According to DFT (PBEsol), Fe3Ni4Ga [P4/mmm] has an E_form of -0.1 eV atom⁻¹.

At the r2SCAN meta-GGA level, Y2ScInN4 [P4mm, #99] (+2% biaxial strain in (001), no Poisson relaxation) shows an elastic strain energy of 12.33 meV/atom and a mean in-plane stress σ∥ (positive = tensile) of 7.254 GPa.

According to HISS, Mn3Cu [Pm-3m, #221] (remark: doubtful: the run may have ended in a false, metastable or unconverged electronic or spin state) has a net magnetic moment μ of 1.1 μ_B/atom.

At the HSE06 hybrid DFT level, MoN2 (molybdenum dinitride) [P63/mmc, #194] (pressurized to 20 GPa) shows a calculated lowest direct band-gap energy E_dir of 1.800 eV.

At the r2SCAN-L level, HfVGa [P4/nmm, #129] shows a calculated E_gap of 0.0 eV.

At the PET-OMat-S+D3(BJ) (machine-learned potential) level, AlInS3 [Cc, #9] shows a volume of 26 Å³/atom.

Measurements on unstrained PbSe0.5Te0.5 (alloy, Fm-3m) find a band gap of 0.3 eV (300 K, optical gap). According to HSE06 hybrid DFT, Pb2SeTe [Pmm2, #25] (+2.4% uniaxial strain parallel to [010]) has a calculated E_gap of 0.8 eV.

According to DFT (PBEsol), BeCu2SiTe4 [I-42m, #121] has a lowest ω_opt(Γ) (< 0 if imaginary) of 63.03 1/cm.

According to HISS, La3As2Se [Immm, #71] (remark: without LO-TO splitting) has an ω_max(Γ) of 175 1/cm.

According to r2SCAN meta-GGA, Mg2STe [P3m1] (+0.75% biaxial strain in the (0001) plane) has a calculated E_gap of 2.2 eV.

At the DFT (PBEsol) level, K2InBiI6 [R3, #146] (remark: doubtful) shows a ⟨ε∞⟩ of 6.626 and a directionally averaged long-wavelength refractive index of 2.574.

According to DFT (PBEsol), InGaPAs [R3m, #160] ((0001) biaxial strain, ε = -1.5%) has a lowest ω_opt(Γ) (< 0 if imaginary) of 39.78 1/cm.

At the WC level, HfTaB4 [Pmmm] (on the lattice of HfZrB4) shows a density of states N(E) averaged over approximately EF ± 0.2 eV of 0.257 states/eV per atom.

According to DFT (PBEsol), ScGaO3 [C2/m, #12] has an effective mass of electrons of 0.40 m₀.

At the r2SCAN meta-GGA level, Ga4P3Sb [P-43m, #215] shows a volume of 22 Å³/atom.

At the r2SCAN meta-GGA level, MgCdS2 [R-3m, #166] shows an E_form of -1.0 eV atom⁻¹.

At the r2SCAN meta-GGA level, BaBi2O6 [P-31m, #162] shows an E_form of -1.5 eV atom⁻¹.

At the r2SCAN meta-GGA level, In2TaNbO8 [P2, #3] ((010) biaxial strain, ε = +0.75%) shows an elastic strain energy of 1.274 meV/atom and a mean in-plane stress σ∥ (positive = tensile) of 2.246 GPa.

At the PET-OMat-S (machine-learned potential) level, CsRbCd2P2 [P-3m1, #164] shows a lowest ω_opt(Γ) (< 0 if imaginary) of 40.41 1/cm.

According to MS-PBEl, CoNiCuAl3 [P3m1, #156] ((11-20) biaxial strain, ε = -0.8%) has a density of states N(E) averaged over approximately EF ± 0.2 eV of 0.411 states/eV per atom.

According to r2SCAN meta-GGA, Y2SiS [P4/mmm, #123] (using the Y2SiSe cell parameters) has a mean nearest-neighbour distance of 2.896 Å and a ⟨d⟩ from the S site to its 6 NNs of 2.904 Å.

According to HSE06+D3, Si2SeS3 [P-3m1, #164] has a highest Gamma-point phonon wavenumber of the calculated cell of 570.3 1/cm and a SiS2–SiSe2 mixing energy (P-3m1 endmembers as reference) of 12.00 meV/atom.

At the r2SCAN meta-GGA level, TiAgAl [P63/mmc, #194] shows a ρ of 6.137 g/cm^3, a mean nearest-neighbour distance of 2.673 Å, a lattice parameter a of 4.459 Å, a c of 5.742 Å and a ⟨d⟩ from the Ag site to its 11 NNs of 2.832 Å.

At the HSE06 hybrid DFT level, SrCaMgSe3 [C2/c, #15] shows a calculated E_gap of 3.2 eV.